First-principles data

compound  space group  system  functional  result  experimental value
tetragonal RhRuTaTi  P4mm, no. 99  -  PET-OMat-S (machine-learned potential)  isotropic shear modulus μ (Hill approximation) 70.70 GPa; VRH-averaged elastic modulus E 191.2 GPa; C11 334.8 GPa; C12 137.2 GPa; C13 166.8 GPa; C33 323.4 GPa  -
B2NP  P-4m2  -  PET-OMAD-S (machine-learned potential)  isotropic shear modulus μ (Hill approximation) 187.8 GPa; VRH-averaged elastic modulus E 440.0 GPa; C11 438.7 GPa; C12 61.13 GPa; C13 134.2 GPa; C33 491.1 GPa  -
trigonal Al2GaN3  P3m1, no. 156  -  DFT (PBEsol)  isotropic shear modulus μ (Hill approximation) 113.6 GPa; VRH-averaged elastic modulus E 286.1 GPa; C11 388.3 GPa; C12 120.8 GPa; C13 85.14 GPa  -
InAlP2  P3m1  -  DFT (PBEsol)  isotropic shear modulus μ (Hill approximation) 37.00 GPa; VRH-averaged elastic modulus E 95.44 GPa; C11 128.5 GPa; C12 54.01 GPa; C13 40.72 GPa  -
rhombohedral ordered Ga0.5Al0.5N  R3m, no. 160  -1% axial strain in the [1-100] direction  DFT (PBEsol)  isotropic shear modulus μ (Hill approximation) 111.2 GPa; VRH-averaged elastic modulus E 281.3 GPa; strain energy 1.068 meV/atom; uniaxial stress σ (positive in tension) -2.907 GPa; polycrystalline Poisson's ratio ν (Hill average) 0.265  -
tetragonal C3NbTa2  I4/mmm, no. 139  -  PET-OMat-S (machine-learned potential)  isotropic shear modulus μ (Hill approximation) 175.4 GPa; VRH-averaged elastic modulus E 441.3 GPa; C11 531.1 GPa; C12 246.1 GPa; C13 141.7 GPa; C33 615.8 GPa  -
rhombohedral N2SiZn  R-3m, no. 166  biaxial ε∥ = +1%, (11-20) plane  DFT (PBEsol)  isotropic shear modulus μ (Hill approximation) 113.5 GPa; VRH-averaged elastic modulus E 293.3 GPa; strain energy 2.568 meV/atom; mean in-plane stress σ∥ (positive = tensile) 5.583 GPa; polycrystalline Poisson's ratio ν (Hill average) 0.292  -
rock-salt BrNa  Fm-3m, no. 225  -  DFT (PBEsol)  isotropic shear modulus μ (Hill approximation) 12.13 GPa; VRH-averaged elastic modulus E 30.61 GPa; C11 45.46 GPa; C12 9.45 GPa; C44 9.26 GPa; highest Γ-point phonon frequency of the simulation cell 151.2 cm-1  shear modulus 11.6 GPa, Young's modulus 28 GPa (cubic, polycrystal, 293 K), C11 38.7 GPa (rock-salt, single crystal, 293 K), C12 10.13 GPa (NaCl type, single crystal, 298 K, adiabatic), C44 10.7 GPa (4.2 K)
zinc-blende ZnS  F-43m  -  PET-OMAD-S (machine-learned potential)  isotropic shear modulus μ (Hill approximation) 33.33 GPa; VRH-averaged elastic modulus E 87.21 GPa; C11 102.4 GPa; C12 62.39 GPa; C44 46.96 GPa; polycrystalline Poisson's ratio ν (Hill average) 0.308  shear modulus 31.5 GPa (295 K, Voigt-Reuss-Hill average of measured elastic constants), Young's modulus 73.8 GPa (multispectral grade, hot isostatically pressed), C11 100 GPa (sphalerite, single crystal, 298 K), C12 62.7 GPa (zinc blende), C44 43.6 GPa (sphalerite, single crystal, 298 K), Poisson's ratio 0.29 (sphalerite, CVD material)
tetragonal AlN2Ti  P-4m2, no. 115  -  PET-OMAD-S (machine-learned potential)  isotropic shear modulus μ (Hill approximation) 79.79 GPa; VRH-averaged elastic modulus E 210.7 GPa; C11 329.3 GPa; C12 94.51 GPa; C13 159.8 GPa; C33 269.4 GPa  Ti0.5Al0.5N (alloy): Young's modulus 450 GPa (film, approximate, sputtered coating, residual stress -1.5 GPa)
trigonal Bi2O6Sr  P-31m, no. 162  -  DFT (PBEsol)  isotropic shear modulus μ (Hill approximation) 35.86 GPa; VRH-averaged elastic modulus E 93.56 GPa; C11 170.4 GPa; C12 90.23 GPa; C13 47.97 GPa  -
trigonal C2HfSi  P3m1, no. 156  -  PET-OMat-S (machine-learned potential)  isotropic shear modulus μ (Hill approximation) 52.98 GPa; VRH-averaged elastic modulus E 142.8 GPa; C11 256.7 GPa; C12 88.38 GPa; C13 115.8 GPa; C33 250.6 GPa  -
WNbC  R3m  -  SevenNet-l3i5 (machine-learned potential)  isotropic shear modulus μ (Hill approximation) 61.00 GPa; VRH-averaged elastic modulus E 166.7 GPa; C11 277.0 GPa; C12 160.1 GPa; C13 171.5 GPa; C33 319.9 GPa  -
hexagonal N2NbTi  P-6m2, no. 187  -  MACE-MPA-0 (machine-learned potential)  isotropic shear modulus μ (Hill approximation) 139.4 GPa; VRH-averaged elastic modulus E 366.1 GPa; C11 590.6 GPa; C12 193.8 GPa; C13 167.9 GPa; C33 693.7 GPa  -
Hf  Fm-3m  -  PET-OMAD-S (machine-learned potential)  isotropic shear modulus μ (Hill approximation) 29.94 GPa; VRH-averaged elastic modulus E 82.35 GPa; energy with respect to the hexagonal close-packed structure 61.66 meV/atom; polycrystalline Poisson's ratio ν (Hill average) 0.375; longitudinal sound velocity vl (polycrystalline) 3.308 km s⁻¹; aggregate shear-wave velocity VS 1.478 km s⁻¹  Hf (P63/mmc): Young's modulus 141 GPa (293 K), Poisson's ratio 0.26 (293 K); Hf (hcp, P63/mmc): shear modulus 55.8 GPa, longitudinal speed of sound 3.671 km/s (293 K), transverse speed of sound 2000 m/s
MgCdS2  P3m1  -  PET-OMAD-S (machine-learned potential)  isotropic shear modulus μ (Hill approximation) 16.27 GPa; VRH-averaged elastic modulus E 44.60 GPa; C11 80.14 GPa; C12 49.67 GPa; C13 42.47 GPa; C33 86.64 GPa  -
ScInN2  P4/mmm  -  DFT (LDA)  isotropic shear modulus μ (Hill approximation) 126.7 GPa; VRH-averaged elastic modulus E 316.0 GPa; C11 403.4 GPa; C12 93.40 GPa; C13 135.7 GPa  -
zinc-blende InP  F-43m, no. 216  -  DFT (PBEsol)  isotropic shear modulus μ (Hill approximation) 32.49 GPa; VRH-averaged elastic modulus E 83.91 GPa; C11 95.19 GPa; C12 52.89 GPa; C44 43.33 GPa; polycrystalline Poisson's ratio ν (Hill average) 0.291  shear modulus 34.3 GPa (isotropic average of measured elastic constants), Young's modulus 89 GPa, C11 102.2 GPa (single crystal, 298 K), C12 57.6 GPa (cubic ZnS structure), C44 45.6 GPa, Poisson's ratio 0.36
HfZr2N3  I4/mmm  -  PET-OMAD-S (machine-learned potential)  isotropic shear modulus μ (Hill approximation) 144.1 GPa; VRH-averaged elastic modulus E 363.4 GPa; C11 432.7 GPa; C12 221.1 GPa; C13 108.9 GPa; C33 542.0 GPa  -
ZnCdSeTe  Pmm2  -  PET-OMAD-S (machine-learned potential)  isotropic shear modulus μ (Hill approximation) 18.33 GPa; VRH-averaged elastic modulus E 48.96 GPa; polycrystalline Poisson's ratio ν (Hill average) 0.335; longitudinal sound velocity vl (polycrystalline) 3.601 km s⁻¹; aggregate shear-wave velocity VS 1.794 km s⁻¹; Debye temperature ΘD from the average sound velocity 197.3 K  -
cubic BN  F-43m, no. 216  at p = 20 GPa  DFT (PBE)  isotropic shear modulus μ (Hill approximation) 416.4 GPa; VRH-averaged elastic modulus E 951.4 GPa; C11 870.3 GPa; C12 229.8 GPa; C44 496.4 GPa  BN (F-43m) at ambient pressure: Young's modulus 909 GPa (single crystal), C12 190 GPa; BN (cubic (c-BN), F-43m) at ambient pressure: C11 820 GPa; BN (cubic, F-43m) at ambient pressure: shear modulus 409 GPa (isotropic average), C44 480 GPa
tetragonal Br4Cl2Cs2Sn  I4/mmm, no. 139  -  PET-OMat-S (machine-learned potential)  isotropic shear modulus μ (Hill approximation) 3.95 GPa; VRH-averaged elastic modulus E 10.12 GPa; highest Γ-point phonon frequency of the simulation cell 266.7 cm-1; alloy formation enthalpy from the Fm-3m parent compounds Cs2SnCl6 and Cs2SnBr6 2.765 meV/atom; polycrystalline Poisson's ratio ν (Hill average) 0.281; longitudinal sound velocity vl (polycrystalline) 1.861 km s⁻¹  -
cubic As3BiY4  Pm-3m, no. 221  -  PET-OMAD-S (machine-learned potential)  isotropic shear modulus μ (Hill approximation) 42.86 GPa; VRH-averaged elastic modulus E 107.8 GPa; highest Γ-point phonon frequency of the simulation cell 209.5 cm-1; alloy formation enthalpy from the Fm-3m parent compounds YAs and YBi 72.06 meV/atom; polycrystalline Poisson's ratio ν (Hill average) 0.258; longitudinal sound velocity vl (polycrystalline) 4.524 km s⁻¹  -
trigonal BGaP2  P3m1, no. 156  -  DFT (LDA)  isotropic shear modulus μ (Hill approximation) 81.12 GPa; VRH-averaged elastic modulus E 197.8 GPa; C11 220.7 GPa; C12 56.27 GPa; C13 47.50 GPa  -
CuPt-ordered In0.5Ga0.5As  R3m, no. 160  -  PET-OMAD-S (machine-learned potential)  isotropic shear modulus μ (Hill approximation) 28.82 GPa; VRH-averaged elastic modulus E 74.03 GPa; C11 100.3 GPa; C12 37.44 GPa; C13 31.39 GPa; C33 113.9 GPa  -
trigonal Al3CoIr2  P-3m1, no. 164  -  PET-OMAD-S (machine-learned potential)  isotropic shear modulus μ (Hill approximation) 99.93 GPa; VRH-averaged elastic modulus E 259.0 GPa; highest Γ-point phonon frequency of the simulation cell 357.0 cm-1; alloy formation enthalpy from the Pm-3m parent compounds CoAl and IrAl 8.547 meV/atom; polycrystalline Poisson's ratio ν (Hill average) 0.296; longitudinal sound velocity vl (polycrystalline) 5.508 km s⁻¹  -
HgZn2Se2Te  P3m1  -  PET-OMAD-S (machine-learned potential)  isotropic shear modulus μ (Hill approximation) 20.00 GPa; VRH-averaged elastic modulus E 53.24 GPa; C11 82.43 GPa; C12 37.64 GPa; C13 34.48 GPa; C33 95.72 GPa  -
wurtzite BP  P63mc, no. 186  -  PET-OMAD-S (machine-learned potential)  isotropic shear modulus μ (Hill approximation) 137.6 GPa; VRH-averaged elastic modulus E 321.8 GPa; ΔE relative to the ZB phase 14.22 meV/atom; polycrystalline Poisson's ratio ν (Hill average) 0.170; hardness (Vickers, empirical estimate) 20.77 GPa; longitudinal sound velocity vl (polycrystalline) 10.73 km s⁻¹  BP (F-43m): shear modulus 157 GPa (polycrystal, derived from nanoindentation modulus and X-ray bulk modulus), Young's modulus 324 GPa, Poisson's ratio 0.19; BP (sphalerite (L.T.), F-43m): microindentation hardness 37 GPa
hexagonal N3Ta2V  P-6m2, no. 187  -  DFT (PBEsol)  isotropic shear modulus μ (Hill approximation) 253.8 GPa; VRH-averaged elastic modulus E 614.3 GPa; C11 655.1 GPa; C12 202.4 GPa; C13 151.2 GPa; C33 875.3 GPa  -
monoclinic Mo2TaTi  P2/m, no. 10  -  EAM (force field)  isotropic shear modulus μ (Hill approximation) 84.21 GPa; VRH-averaged elastic modulus E 221.0 GPa; polycrystalline Poisson's ratio ν (Hill average) 0.312; longitudinal sound velocity vl (polycrystalline) 5.405 km s⁻¹; aggregate shear-wave velocity VS 2.826 km s⁻¹; Debye temperature ΘD from the average sound velocity 369.2 K  -
NiAs-type PV  -  -  PET-OMAD-S (machine-learned potential)  isotropic shear modulus μ (Hill approximation) 122.1 GPa; VRH-averaged elastic modulus E 295.3 GPa; C11 238.3 GPa; C12 86.36 GPa; C13 141.5 GPa; C33 383.1 GPa  -
tetragonal Ca2N2Pb  I4/mmm, no. 139  -  PET-OMat-S (machine-learned potential)  isotropic shear modulus μ (Hill approximation) 53.99 GPa; VRH-averaged elastic modulus E 132.3 GPa; C11 159.1 GPa; C12 46.34 GPa; C13 39.71 GPa; C33 152.1 GPa  -